Computed values

## AlCoCu2S4 [P-4m2]
r2SCAN results
cell volume per atom: 17.9 Å³/atom

## MgYbGe [Pnma]
r2SCAN results
cell volume per atom: 22.3 Å³/atom

## S8O [Cmc21]
r2SCAN+D4 results
cell volume per atom: 24.6 Å³/atom
measured: S8O (Pca21): volume 23.66 Å³/atom (diffraction)

## Cu2AsS6 [Pnnm]
r2SCAN+rVV10 results
cell volume per atom: 17.6 Å³/atom

## ZnK2Se2 [Ibam]
r2SCAN+rVV10 results
cell volume per atom: 28.7 Å³/atom

## barium arsenate [R-3m]
r2SCAN results
cell volume per atom: 15.8 Å³/atom
measured: volume 15.63 Å³/atom (diffraction)

## K2CrMnP2 [Pccm]
r2SCAN results
cell volume per atom: 22.7 Å³/atom

## ZnNa2Ge [Cmcm]
r2SCAN results
cell volume per atom: 22.9 Å³/atom
measured: volume 23.45 Å³/atom (167 K, diffraction)

## Hf2Br3Cl3 [Amm2]
r2SCAN+rVV10 results
cell volume per atom: 28.1 Å³/atom

## BiLi5O5 [C2/m]
r2SCAN results
cell volume per atom: 10.5 Å³/atom
measured: BiLi5O5 (Cm): volume 10.52 Å³/atom (diffraction)

## TlTaB2O6 [P-3]
r2SCAN results
cell volume per atom: 15.7 Å³/atom

## Mn3Ba2As4 [Cmmm]
r2SCAN results
cell volume per atom: 24.6 Å³/atom

## K2CuMnCl6 [Pbam]
r2SCAN+rVV10 results
cell volume per atom: 23.0 Å³/atom

## GeSi2O6 [P32]
r2SCAN results
cell volume per atom: 12.9 Å³/atom

## V2MgO4 [I41/amd]
r2SCAN results
cell volume per atom: 10.6 Å³/atom
measured: V2MgO4 (Fd-3m): volume 10.66 Å³/atom (diffraction)

## NbTaCN [R3m]
r2SCAN results
cell volume per atom: 11.0 Å³/atom

## FeMn2O6 [P21/c]
r2SCAN+U results
cell volume per atom: 9.5 Å³/atom

## La4LuIrPb2 [I4/mcm]
r2SCAN results
cell volume per atom: 30.8 Å³/atom

## η-Ni6W6C
r2SCAN results
cell volume per atom: 12.2 Å³/atom

## Rb3Sb7 [P63mc]
r2SCAN results
cell volume per atom: 60.1 Å³/atom

## RuVO5 [Imma]
r2SCAN+U results
cell volume per atom: 14.1 Å³/atom

## NiYCaSi2 [Cmcm]
r2SCAN results
cell volume per atom: 20.4 Å³/atom

## Ir4Ni [Immm]
r2SCAN results
cell volume per atom: 13.6 Å³/atom

## BaMo(PO4)2 [C2/m]
r2SCAN results
cell volume per atom: 14.2 Å³/atom
measured: volume 14.06 Å³/atom (diffraction)